DFT results

According to TASK, Cd2Pb2SeTe3 (R3m) has a computed bandgap energy of 1.90 eV.

At the PET-OMat-S (machine-learned potential) level, Fe3CrZr2 (R-3m) (remark: not the ground state) shows a VRH shear modulus G of 47.46 GPa, an isotropic Young's modulus in the Voigt–Reuss–Hill (VRH) scheme of 125.2 GPa, a single-crystal elastic constant C11 of 210.3 GPa, a single-crystal elastic constant C12 of 83.01 GPa, a single-crystal elastic constant C13 of 81.12 GPa and a single-crystal elastic constant C33 of 144.8 GPa.

According to r2SCAN+D3(BJ), H2As2ZrO6 (P-3) has an electron effective mass of 1.26 m_0.

At the HSE06 level, TiLuN2 (R-3m) shows a DOS within ~0.2 eV of EF of 0.256 states/eV per atom and an average band velocity magnitude at EF of 7.120 10⁵ m/s.

According to r2SCAN+D3(BJ), Pt3TeS3Se2 (Cm) has a length of lattice vector a of 12.02 Å, a cell length b of 3.700 Å, a lattice constant c of 8.187 Å, a calculated density of 8.877 g/cc, a mean NN distance of 2.464 Å and a conventional unit cell angle β of 96.33 deg.

At the PET-OMAD-S+D3(BJ) (machine-learned potential) level, HfSn2S4Se2 (Cm) shows an atomic volume of 21.9 Å^3/atom.

According to LDA, Hf3Zr5S4 (Cm) has a DOS within ~0.4 eV of EF of 0.449 states/eV per atom.

According to PBEsol, CaMg2Bi2 (P-3m1) has an orientation-averaged phonon thermal conductivity at room temperature of 4.172 W m⁻¹ K⁻¹, a lattice thermal conductivity perpendicular to the c axis at room temperature of 4.021 W m⁻¹ K⁻¹, a c-axis lattice thermal conductivity at room temperature of 4.474 W m⁻¹ K⁻¹ and an average κL at room temperature (isotopically pure) of 4.191 W m⁻¹ K⁻¹. In the lab, it shows a thermal conductivity of 2.9 W/(m K) (polycrystal, 302 K, less the electrons' part) and a thermal conductivity of 2.91 W/(m K) (polycrystal, 295 K, less the electrons' part, measured total less Wiedemann-Franz electronic part).

According to MACE-MPA-0 (machine-learned potential), SnAu2 (I4/mmm) has a ΔEf of -0.10 eV atom⁻¹.

At the rMGGAC level, Sr2TlInBr6 (R3) shows a computed bandgap energy of 4.05 eV.

At the PBEsol level, WTaSiC3 (P3m1) shows a single-crystal elastic constant C33 of 443.3 GPa, a single-crystal elastic constant C44 of 49.75 GPa, a Hill-averaged Poisson ratio of 0.334, a polycrystalline longitudinal sound velocity of 5.995 km/s, a shear sound speed (polycrystalline) of 2.996 km/s and a Debye temperature derived from elastic moduli of 434.2 K.

At the r²SCAN level, HfZnO3 (R3c) (on the lattice of ZnGeO3) shows a mean NN distance of 1.894 Å and a mean Hf-site bond distance (CN = 6) of 2.009 Å.

At the PBEsol level, TiZrGe (I4/mmm) shows a ΔEf of -0.54 eV atom⁻¹.

At the TASK level, CaWO4 (calcium tungstate) (P2/c) shows a computed minimum direct band gap of 4.461 eV.

According to PET-OMAD-S (machine-learned potential), GaSrSb (P3m1) has a bulk modulus B of 38 GPa.

According to r2SCAN+rVV10, GeNb3C3Sn (Pmm2) (+1.5% biaxial strain in the (001) plane, other dimensions held) (remark: without LO-TO splitting) has a highest Γ-point phonon frequency of 642 1/cm.